First-principles data

When orthorhombic SnAg₃ is calculated with MACE-MPA-0 (machine-learned potential), the volume per atom is 19 A^3/atom. Measurements on it find a volume of 18.49 Å³/atom (diffraction).
When the scandium indium nitride ScInN₂ (I4₁/amd) is calculated with r2SCAN meta-GGA, the volume per atom is 12 A^3/atom.
When ZnAu₂GeTe₄ (I4̄) is calculated with vdW-DF-cx, the volume per atom is 30 A^3/atom.
We ran PET-OMat-S+D3(BJ) (machine-learned potential) on PdO2 (P63mc) (+1% biaxial strain in the (0001) plane) and found that its volume per atom is 12 A^3/atom.
We ran r2SCAN+D3(BJ) on magnesium telluride (R3̄m) and found that its volume per atom is 33 A^3/atom. In experiments on MgTe (P63mc), the volume is 33.00 Å³/atom (diffraction).
When wurtzite InN (P63mc) is calculated with AM05, the volume per atom is 16 A^3/atom. Measurements on it find a volume of 15.39 Å³/atom (diffraction).
When the lanthanum cobalt antimonide LaCo₂Sb₂ (Fmmm) is calculated with HSE06 hybrid DFT (remark: doubtful: it relaxed to a cell whose proportions differ from the given one's by over 8%), the volume per atom is 23 A^3/atom.
We ran r2SCAN+D3(BJ) on the tantalum molybdenum oxide Ta₃MoO₆ (R3) and found that its volume per atom is 11 A^3/atom.
When PdIn intermetallic (R3̄m) is calculated with DFT-LDA, the volume per atom is 17 A^3/atom.
We ran HSE06 hybrid DFT on silicon carbide (C2/m) (-1.2% axial strain in the [100] direction) and found that its volume per atom is 11 A^3/atom. In the lab, unstrained SiC (R3m) shows a volume of 10.35 Å³/atom (diffraction).
When W₅Ru₃ intermetallic (P4̄m2) is calculated with DFT (PBEsol), the volume per atom is 15 A^3/atom.
When B1 calcium telluride is calculated with DFT (PBEsol), the volume per atom is 31 A^3/atom. Experiment gives CaTe (Fm-3m) a volume of 31.93 Å³/atom (diffraction).
When AlGa₃P₃N (Pmm2) is calculated with MACE-MPA-0 (machine-learned potential), the volume per atom is 18 A^3/atom.
When Ga₈As₇Sb (P4̄m2) is calculated with DFT (PBEsol), the volume per atom is 23 A^3/atom.
When NiZnGe (Imma) is calculated with DFT (PBEsol), the volume per atom is 15 A^3/atom.
We ran PET-OMAD-S+D3(BJ) (machine-learned potential) on Al₇As₂Sb₅ (R3m) and found that its volume per atom is 26 A^3/atom.
When τ-manganese aluminum (P4/mmm) (-0.8% (110) biaxial strain) is calculated with SevenNet-l3i5 (machine-learned potential), the volume per atom is 13 A^3/atom.
When Be₅Zn intermetallic (F4̄3m) is calculated with DFT-LDA, the volume per atom is 9 A^3/atom.
When Sc2AlInO6 (P21/c) is calculated with SevenNet-0+D3(BJ) (machine-learned potential), the volume per atom is 11 A^3/atom.
When Ag₅H₄F (R3̄m) is calculated with r2SCAN+D3(BJ), the volume per atom is 11 A^3/atom.
We ran HSE06 hybrid DFT on Rb₂N₃I (P4/mbm) and found that its volume per atom is 27 A^3/atom.
When Ga₂PAs (Pmc2₁) is calculated with PET-OMat-S (machine-learned potential), the volume per atom is 22 A^3/atom.
We ran r2SCAN meta-GGA on Ti3As4 (I-43d) and found that its volume per atom is 17 A^3/atom.
When tin telluride (R3̄m) (+1.5% (0001) biaxial strain) is calculated with optB88-vdW, the volume per atom is 37 A^3/atom. Measurements on unstrained SnTe (Fm-3m) find a volume of 31.55 Å³/atom (diffraction).
We ran PET-OMat-S+D3(BJ) (machine-learned potential) on VSeBr (P21/m) (at 4 GPa) (remark: doubtful: it relaxed to a cell whose proportions differ from the given one's by over 8%) and found that its volume per atom is 19 A^3/atom.
When Sn₂PbZnP₃Sb (P1) (-0.5% (100) biaxial strain) is calculated with r2SCAN meta-GGA, the volume per atom is 27 A^3/atom.
We ran r2SCAN+rVV10 on calcium perrhenate (P3̄m1) and found that its volume per atom is 15 A^3/atom.
When KNa2Au3SbP (R3m) is calculated with HSE06 hybrid DFT, the volume per atom is 26 A^3/atom.
When Hg4SSe2Te (Pmm2) is calculated with DFT (PBEsol), the volume per atom is 29 A^3/atom.
We ran PET-OMAD-S (machine-learned potential) on InCdPS (R3m) (-2.4% axial strain in the [0001] direction) and found that its volume per atom is 25 A^3/atom.
We ran DFT (PBEsol) on chalcopyrite MgSiP2 (I-42d) (at 0.5 GPa) and found that its volume per atom is 21 A^3/atom. When MgSiP2 (I-42d) at ambient pressure is measured, the volume is 20.65 Å³/atom (diffraction).
When TiPd₅ intermetallic (Cmmm) is calculated with WC, the volume per atom is 15 A^3/atom.